{"formula": "MoInCsS4", "sg": "F-43m, #216", "xc": "r2SCAN meta-GGA", "volume [Å³ per atom]": 54.7}
{"formula": "VHfO4", "sg": "P2_1/c, #14", "xc": "DFT (PBEsol)", "volume [Å³ per atom]": 11.0}
{"formula": "Hf5N5O2", "sg": "C2/m, #12", "case": "-1.5% [010] uniaxial strain", "xc": "vdW-DF2", "volume [Å³ per atom]": 12.3}
{"formula": "D022 TaAl3", "sg": "I4/mmm", "xc": "r2SCAN meta-GGA", "volume [Å³ per atom]": 15.6, "expt.": "volume = 15.75 Å³/atom (293 K, diffraction)"}